| Compound | Space group | Case | Method | Result | expt. |
|---|---|---|---|---|---|
| PrMn3C2 | P6/mmm, No. 191 | - | PET-OMat-S (machine-learned potential) | single-crystal elastic constant C44 124.3 GPa | - |
| In4PAs3 | R3m, No. 160 | - | GFN1-xTB (tight binding) | single-crystal elastic constant C44 13.19 GPa; Voigt-Reuss-Hill Poisson ratio ν_VRH 0.372; Vickers hardness H_V from an empirical formula 2.370 GPa; longitudinal wave speed c_L in a polycrystal 3.787 km s⁻¹; v_t (polycrystal) 1.711 km s⁻¹; Debye temperature derived from elastic moduli 189.9 K | - |
| TiNb3Cu6Al2 | P-3m1, No. 164 | - | PET-OMat-S (machine-learned potential) | single-crystal elastic constant C44 33.49 GPa; Voigt-Reuss-Hill Poisson ratio ν_VRH 0.398; longitudinal wave speed c_L in a polycrystal 5.128 km s⁻¹; v_t (polycrystal) 2.111 km s⁻¹; Debye temperature derived from elastic moduli 291.9 K | - |
| In2GaBSb4 | R3m | - | PET-OMat-S (machine-learned potential) | single-crystal elastic constant C44 20.28 GPa; Voigt-Reuss-Hill Poisson ratio ν_VRH 0.302; Vickers hardness H_V from an empirical formula 3.091 GPa; longitudinal wave speed c_L in a polycrystal 3.630 km s⁻¹; v_t (polycrystal) 1.932 km s⁻¹; Debye temperature derived from elastic moduli 206.4 K | - |
| ilmenite-type MgGeO3 | R-3, No. 148 | - | rigid-ion Morse (force field) | single-crystal elastic constant C44 63.85 GPa; Voigt-Reuss-Hill Poisson ratio ν_VRH 0.291; longitudinal wave speed c_L in a polycrystal 7.993 km s⁻¹; v_t (polycrystal) 4.340 km s⁻¹; Debye temperature derived from elastic moduli 670.9 K | longitudinal speed of sound 7.97 km/s (ilmenite structure, polycrystal), transverse speed of sound 4.21 km/s (ilmenite structure, polycrystal) |
| Sc2Ru3Pd3C2 | P-4m2, No. 115 | - | PET-OMat-S (machine-learned potential) | single-crystal elastic constant C44 23.55 GPa; Voigt-Reuss-Hill Poisson ratio ν_VRH 0.378; longitudinal wave speed c_L in a polycrystal 5.455 km s⁻¹; v_t (polycrystal) 2.415 km s⁻¹; Debye temperature derived from elastic moduli 336.2 K | - |
| TaAs | I41md, No. 109 | - | PET-MAD-S 1.6+D3(BJ) (machine-learned potential) | single-crystal elastic constant C44 88.99 GPa; Voigt-Reuss-Hill Poisson ratio ν_VRH 0.241; longitudinal wave speed c_L in a polycrystal 4.839 km s⁻¹; v_t (polycrystal) 2.826 km s⁻¹; Debye temperature derived from elastic moduli 362.7 K | - |
| B2 AlRu | Pm-3m | on the lattice of TiRu | optB88-vdW | single-crystal elastic constant C44 89.39 GPa; Voigt-Reuss-Hill Poisson ratio ν_VRH 0.264; longitudinal wave speed c_L in a polycrystal 5.852 km s⁻¹; v_t (polycrystal) 3.314 km s⁻¹; Debye temperature derived from elastic moduli 449.3 K | unstrained AlRu (Pm-3m): Poisson's ratio 0.28 (polycrystal, experimental column of Table 8) |